First-principles data

Experimentally, Sc2Si2O7 (C2/m) has a volume of 11.47 Å³/atom (diffraction). thortveitite (Sc2Si2O7) was studied in DFT (PBEsol), where its atomic volume equals 11.5 Å³/atom.
Within hybrid DFT (HSE06), tetragonal ytterbium nickel silicide YbNi2Si2 (space group I4/mmm, tetragonal) is found to have an atomic volume of 15.0 Å³/atom.
Within hybrid DFT (HSE06), tetragonal hafnium molybdenum nickel germanide HfMoNi2Ge4 (space group P4mm, tetragonal) is found to have an atomic volume of 14.9 Å³/atom.
orthorhombic BaAgZn2Ga intermetallic (space group Imm2, orthorhombic) (at 2 GPa) was studied in HISS+SOC, where its atomic volume equals 22.3 Å³/atom.
orthorhombic gallium chloride GaCl (space group Cmcm, orthorhombic) (+0.8% uniaxial strain along [001]) was studied in rVV10, where its atomic volume equals 25.8 Å³/atom.
hexagonal CaBaOSe (space group P63mc, hexagonal) was studied in BEEF-vdW, where its atomic volume equals 28.6 Å³/atom.
Within PET-OMat-S (machine-learned potential), cubic zinc tin oxide Zn3SnO (space group Pm-3m, cubic) is found to have an atomic volume of 16.4 Å³/atom.
Within optB88-vdW, orthorhombic TiNbRu3Ag intermetallic (space group Amm2, orthorhombic) is found to have an atomic volume of 15.4 Å³/atom.
Kr (space group P63/mmc) (at 3 GPa) was studied in optB86b-vdW, where its atomic volume equals 33.5 Å³/atom.
Within SevenNet-l3i5 (machine-learned potential), orthorhombic barium nickel nitride Ba2NiN2 (space group Fmmm, orthorhombic) is found to have an atomic volume of 22.0 Å³/atom.
Experiment gives unstrained NbB (Cmcm) a volume of 11.39 Å³/atom (diffraction). Within OFR2, CrB-type NbB (space group Cmcm, orthorhombic) (-1.6% biaxial strain in the (001) plane) is found to have an atomic volume of 11.0 Å³/atom.
In the lab, unstrained ZnS (8-layer polytype, P63mc) shows a volume of 19.71 Å³/atom (diffraction). Within Stillinger-Weber (force field), 8H-ZnS (-3.6% biaxial strain in the (10-10) plane) is found to have an atomic volume of 19.3 Å³/atom.
Experimentally, BaNb2O6 (P21/c) has a volume of 13.86 Å³/atom (diffraction). monoclinic barium niobium oxide BaNb2O6 (space group C2/m, monoclinic) was studied in DFT (PBEsol), where its atomic volume equals 15.5 Å³/atom.
Within hybrid DFT (HSE06), orthorhombic Mn5FeAl3 intermetallic (space group Fmm2, orthorhombic) (remark: doubtful: a missing or small moment may come from starting with too little spin, or none) is found to have an atomic volume of 11.1 Å³/atom.
monoclinic Nb5Co intermetallic (space group P2/m, monoclinic) was studied in HISS, where its atomic volume equals 16.5 Å³/atom.
Within DFT (PBEsol), rhombohedral ordered PbS0.2Se0.4Te0.4 (space group R3m, rhombohedral) is found to have an atomic volume of 29.7 Å³/atom.
Within DFT (PBEsol), trigonal InSiCN (space group P3m1, trigonal) is found to have an atomic volume of 12.5 Å³/atom.
orthorhombic calcium indium oxide CaIn2O4 (space group Cmcm, orthorhombic) (+1% biaxial strain in the (100) plane) was studied in BLYP, where its atomic volume equals 14.0 Å³/atom.
Within PET-OMat-S (machine-learned potential), orthorhombic ordered ZrNbSn0.25Ge0.75 (space group Amm2, orthorhombic) is found to have an atomic volume of 19.5 Å³/atom.
Within MS1, rhombohedral BaPdCuGa intermetallic (space group R3m, rhombohedral) is found to have an atomic volume of 23.3 Å³/atom.
rhombohedral sodium molybdenum bromide Na2MoBr6 (space group R-3, rhombohedral) was studied in rVV10, where its atomic volume equals 28.4 Å³/atom.
orthorhombic ordered Hf0.25Zr0.75N (space group Pmmm, orthorhombic) was studied in DFT (r2SCAN), where its atomic volume equals 11.9 Å³/atom.
Within DFT (PBEsol), rhombohedral Ni3C is found to have an atomic volume of 9.5 Å³/atom.
Within DFT (PBEsol), orthorhombic Ti4PdAu intermetallic (space group Cmmm, orthorhombic) is found to have an atomic volume of 16.1 Å³/atom.